Calculated properties

compound  symmetry  case  functional  remark  result  experimental value
MgNiO<sub>2</sub>  R-3m, #166  -  PBEsol+U  -  largest local magnetic moment (spin contribution) 1.701 μ_B  -
AlEuP<sub>2</sub>Zn  P2<sub>1</sub>/m, #11  uniaxially strained by +0.75% along [010]  GGA-PBE  -  volume 19.9 Å^3/atom  -
tin carbide (SnC)  R3m, #160  under biaxial strain of +1.5% in the (0001) plane  r²SCAN  -  average electron effective mass 0.07 m₀  -
PtAs2  P-3m1  started as C2/m  LDA  -  DOS within ~0.4 eV of E<sub>F</sub> 0.440 states/eV per atom  -
Si2CGe  P3m1  at 16 GPa  GFN1-xTB (tight binding)  -  DOS within ~0.4 eV of E<sub>F</sub> 0.254 states/eV per atom  -
GaInSTe  Fmmm, #69  at p = 4 GPa  r²SCAN  doubtful: the k-mesh, or the interpolation on it, may be too coarse  volume 24.3 Å^3/atom  -
niobium pentoxide (Nb<sub>2</sub>O<sub>5</sub>)  Pmmn, #59  -  GGA-PBEsol  -  volume 13.9 Å^3/atom  Nb2O5 (C2/c): volume 11.91 Å³/atom (diffraction)
ordered Ti<sub>0.5</sub>Hf<sub>0.5</sub>  P4/mmm, #123  -  PET-OMAD-S (machine-learned potential)  -  volume 19.1 Å^3/atom  -
Ca3Zn6As3BiP2  P31m  -  GGA-PBE  -  volume 21.8 Å^3/atom  -
MoSeTe  P3m1, #156  under biaxial strain of +1.5% in the (0001) plane  PBE+D3(BJ)  -  energy difference ΔE with respect to the unstrained lattice 5.361 meV per atom; mean in-plane normal stress in the tension-positive convention 2.665 GPa  -
NaAgSe  P4/nmm  +1.5% biaxial strain in the (001) plane, other dimensions held  GGA-PBE  doubtful: the gap is so narrow that the bands may be crossed or inverted  computed E<sub>g</sub> (direct) 0.126 eV  -
hcp La  P63/mmc  +2.4% uniaxial strain along [11-20]  BLYP  doubtful  energy difference ΔE with respect to the unstrained lattice 2.455 meV per atom  -
Li<sub>2</sub>NbO<sub>6</sub>V  R-3, #148  -  CHGNet 0.3.0 (machine-learned potential)  -  elastic stiffness coefficient c<sub>44</sub> 84.79 GPa; Poisson's ratio (Voigt–Reuss–Hill average) 0.270; polycrystalline longitudinal sound velocity 7.661 km/s; shear sound speed (polycrystalline) 4.299 km/s; θ<sub>D</sub> from the mean sound velocity 652.6 K  -
PtRu  P-6m2, #187  under biaxial strain of -1.5% in the (11-20) plane  WC  -  DOS within ~0.2 eV of E<sub>F</sub> 1.332 states/eV per atom; average v<sub>F</sub> 3.635 10⁵ m/s  -
NiAs-type BiRh  P6<sub>3</sub>/mmc, #194  -  GGA-PBE  -  mass per unit volume 11.98 g cm⁻³; average nearest-neighbor distance ⟨d<sub>NN</sub>⟩ 2.804 Å; lattice parameter a 4.178 Å; cell length c 5.720 Å; avg. NN distance at the Rh site (8 neighbors) 2.818 Å  density 12.5 g/cm³ (powder, 293 K, annealed at 250 C, immersion in CCl4), a = 4.089, c = 5.664 Å (NiAs type, 293 K)
Co<sub>2</sub>NiPdPt<sub>2</sub>  C2/m, #12  under biaxial strain of +0.5% in the (001) plane  GGA-PBE  -  magnetization M 0.93 Bohr magnetons per atom  -
CdNiPCl  I-4m2  -  GGA-PBE  -  DOS within ~0.2 eV of E<sub>F</sub> 0.657 states/eV per atom  -
ordered Cd<sub>0.5</sub>Zn<sub>0.5</sub>Te  R3m, #160  -  GW (G0W0 from PBE)  -  computed energy gap 1.61 eV  -
AlGa<sub>2</sub>InP<sub>4</sub>  Pm, #6  -  GGA-PBE  -  volume 22.2 Å^3/atom  -
CoFe<sub>2</sub>Mn  C2/m, #12  uniaxially strained by -1.2% along [100]  GGA-PBE  -  longest Mn–neighbour distance in the first coordination sphere 2.471 Å; strain averaged over the two transverse directions 0.314 %  -
CGeLi<sub>4</sub>O<sub>6</sub>  C2, #5  -  r²SCAN  -  harmonic mean of the directional hole effective masses 2.301 m₀  -
Hg2SeTe  P3m1  -  GGA-PBEsol  -  lattice parameter a 4.477 Å; cell length c 7.337 Å; mass per unit volume 7.923 g cm⁻³; average nearest-neighbor distance ⟨d<sub>NN</sub>⟩ 2.701 Å  -
AlFe<sub>2</sub>MnO<sub>6</sub>  P4/mmm, #123  at p = 8 GPa  GGA-PBE  doubtful  largest local magnetic moment (spin contribution) 3.735 μ_B  -
Br<sub>6</sub>PbZr  -  two-dimensional (2D) nanosheet  GGA-PBEsol  -  electron affinity (EA) 4.21 eV  -
BaSrHfSnO6  Pmmm  +1.6% uniaxial strain along [010]  PET-OMAD-S (machine-learned potential)  -  volume 14.0 Å^3/atom  -
Cr<sub>2</sub>FeNa<sub>3</sub>O<sub>6</sub>  C2/m, #12  -  PBE+U  -  E<sub>f</sub> -2.11 eV per atom  -
ReS4Se4W3  P3m1, No. 156  at p = 4 GPa  PBE+D3(BJ)  -  lattice parameter a 3.162 Å; cell length c 24.05 Å; mass per unit volume 9.428 g cm⁻³; average nearest-neighbor distance ⟨d<sub>NN</sub>⟩ 2.444 Å; avg. NN distance at the W site (6 neighbors) 2.457 Å  -
C<sub>2</sub>HfN<sub>2</sub>Ti<sub>3</sub>  Pmm2, #25  uniaxially strained by +3% along [010]  GGA-PBE  -  computed energy gap 0.00 eV  -
Bi<sub>2</sub>I<sub>2</sub>SbTa  P-6m2, #187  -  GGA-PBE  doubtful: it includes the strain energy of another functional's geometry  E<sub>f</sub> 0.31 eV per atom  -
Cu<sub>2</sub>GaO<sub>4</sub>Sc  P-3m1, #164  -  SevenNet-l3i5 (machine-learned potential)  -  E<sub>f</sub> -1.83 eV per atom  -
BiGaNi<sub>6</sub>  Pmm2, #25  under biaxial strain of +4.5% in the (010) plane  PET-OMat-S (machine-learned potential)  -  energy difference ΔE with respect to the unstrained lattice 30.44 meV per atom; mean in-plane normal stress in the tension-positive convention 8.788 GPa  -
BiGaO3  Pm-3m  -  optB88-vdW  doubtful  harmonic mean of the directional hole effective masses 1.450 m₀  -